- K2NaNbSe4 (I-42m), (100) surface, 12.0 Å film: HSE E_vac − E_VBM 6.15 eV
- pyrite-type platinum dioxide (001), 9.8 Å film: vdW-DF3-opt2 E_vac − E_VBM 6.68 eV
- orthorhombic FeGeOSe (Pca2_1), 2D form, 1 layer: HSEsol (remark: not the ground state) E_vac − E_VBM 5.21 eV
- hexagonal Sc4SnC2Se (11-20) (P-6m2), 3.4 Å film: HSE E_vac − E_VBM 3.65 eV
- monoclinic CdHg2S3 (010) (Cc), 12.4 Å film: HISS+SOC E_vac − E_VBM 6.48 eV
- BaSiF6 (Fm-3m), (001) surface, 12.8 Å film: optB88-vdW E_vac − E_VBM 8.31 eV
- ordered InTe0.5Se0.5, 2D form: r²SCAN (remark: doubtful) E_vac − E_VBM 5.97 eV
- MgHgZnTe3 (Cm), (010) surface, 6.7 Å film: r²SCAN E_vac − E_VBM 5.50 eV
- Sr2GeO4 (Fddd), (010) surface, 10.4 Å film: OFR2 E_vac − E_VBM 5.04 eV
- tetragonal ordered Cs0.5Rb0.5BrF (100) (I4mm), 6.2 Å film: HSEsol+SOC E_vac − E_VBM 5.33 eV
- tetragonal Ba3Lu2O6 (101) (I4/mmm), 4.2 Å film: r²SCAN E_vac − E_VBM 4.18 eV
- tetragonal RbNa2TaSe4 (100) (I-42m), 3.8 Å film: BEEF-vdW E_vac − E_VBM 5.60 eV
- tetragonal ordered PbSe0.5Te0.5 (100) (I4_1/amd), 12.6 Å film: BLYP E_vac − E_VBM 4.25 eV
- rhombohedral Sc2Te3 (scandium(III) telluride) (R-3c), (0001)-oriented surface, 13.2 Å film: optPBE-vdW E_vac − E_VBM 5.65 eV
- monoclinic SnCl2 (stannous chloride) (C2/m), 2D form, 2 layers: rVV10 (remark: doubtful: the cells may differ in a second way, such as a distortion that only some of them made, so their differences needn't come from the stated change) E_vac − E_VBM 6.68 eV; vs experimental value: SnCl2 (Pnma): ionisation energy 6.6 eV (film, UPS)
- monoclinic MgSiPAs (010) (Cc), 8.3 Å film: mTASK E_vac − E_VBM 5.38 eV
- orthorhombic ordered ScOCl0.5Br0.5 (Pmm2), 2D form, 3 layers: r2SCAN+D3(BJ)-ATM (remark: doubtful) E_vac − E_VBM 7.76 eV
- monoclinic ScOF (P21/c), (010) surface, 7.7 Å film: DFT-LDA E_vac − E_VBM 4.21 eV
- orthorhombic GdCrO3 (gadolinium chromite) (Pnma), (100)-oriented surface, 11.0 Å film: r²SCAN (remark: not the ground state) E_vac − E_VBM 4.59 eV
- monoclinic GeSeTe (P2_1/m), 2D form, 1 layer: r²SCAN E_vac − E_VBM 4.58 eV
- orthorhombic Fr4RbBr5 (010) (Immm), 7.3 Å film: sX-LDA E_vac − E_VBM 6.38 eV
- orthorhombic MoO2Cl2 (molybdenum(VI) dichloride dioxide) (Pmc2_1), 2D form, 2 layers: r2SCAN+rVV10 E_vac − E_VBM 8.39 eV
- tetragonal Pb4CdS5 (110) (I4), 12.9 Å film: HSE E_vac − E_VBM 4.87 eV
- orthorhombic CaPb2Te3 (010) (Immm), 9.6 Å film: vdW-DF3-opt1 E_vac − E_VBM 4.73 eV
- monoclinic Ag4SbSe4 (110) (C2/m), 7.4 Å film: r²SCAN E_vac − E_VBM 5.59 eV
- rhombohedral LaH2I (R-3m), 2D form, 2 layers: MGGAC E_vac − E_VBM 6.75 eV
- GaSF, Sn substituting for Ga in a sheet, 1 in 12: GGA-PBEsol (remark: doubtful) E_vac − E_VBM 6.25 eV
- Fr2TaOCl5 (I4mm), (100) surface, 7.1 Å film: HSE E_vac − E_VBM 7.58 eV
- RuI3 (ruthenium(III) iodide), 2D form: HSE (remark: doubtful) E_vac − E_VBM 6.04 eV
- trigonal NaLi2LaP2 (11-20) (P-3m1), 10.7 Å film: MS0 E_vac − E_VBM 3.91 eV
- orthorhombic SrYAgSTe2 (010) (Cmcm), 7.1 Å film: HISS E_vac − E_VBM 4.47 eV
- hexagonal Cd3SSe2 (10-10) (P6_3mc), 3.7 Å film: r²SCAN E_vac − E_VBM 5.81 eV